Within r2SCAN, TeO2 (tellurium(IV) oxide) (Fdd2, no. 43) is found to have an enthalpy of formation of -1.0 eV atom⁻¹. As measured, TeO2 (P41212) has a formation enthalpy of -322.7 kJ/mol. Within r2SCAN+D4, As4O15P4 (R3, no. 146) is found to have an enthalpy of formation of -1.7 eV atom⁻¹. RhKF4 (C2/c, no. 15) was studied in r2SCAN, where its enthalpy of formation equals -2.3 eV atom⁻¹. Within r2SCAN+rVV10, WLaO3N (P1, no. 1) is found to have an enthalpy of formation of -2.6 eV atom⁻¹. Ga3Sr2Si (P-6m2, no. 187) was studied in r2SCAN, where its enthalpy of formation equals -0.6 eV atom⁻¹. Within r2SCAN, TaTl3S4 (P63, no. 173) is found to have an enthalpy of formation of -0.8 eV atom⁻¹. ThSnOS2 (Cmcm) was studied in r2SCAN+rVV10, where its enthalpy of formation equals -2.2 eV atom⁻¹. Within r2SCAN, Pt3NaSbTe5 (Cm, no. 8) is found to have an enthalpy of formation of -0.5 eV atom⁻¹. Within r2SCAN, Cu4Pt3Pd4 (R-3m, no. 166) is found to have an enthalpy of formation of -0.1 eV atom⁻¹. W2CsCl7 (I4/mmm, no. 139) was studied in r2SCAN+U+rVV10, where its enthalpy of formation equals -1.1 eV atom⁻¹. Within r2SCAN+U, PdFeF6 (P-1, no. 2) is found to have an enthalpy of formation of -2.0 eV atom⁻¹. Within r2SCAN+rVV10, ReKN2 (P63/mmc, no. 194) is found to have an enthalpy of formation of -0.4 eV atom⁻¹.